Simulation summary

Task: estimate the HSE06 result for Nb_La in tetragonal lanthanum vanadate (I4_1/amd, tetragonal) (1 in 6).
Answer: theoretical maximum gap around the Fermi energy 3.523 eV and theoretical energy gap between occupied and unoccupied states 0.680 eV
When undoped LaVO4 (monoclinic monazite, P21/c) is measured, the band gap is 3.5 eV (powder).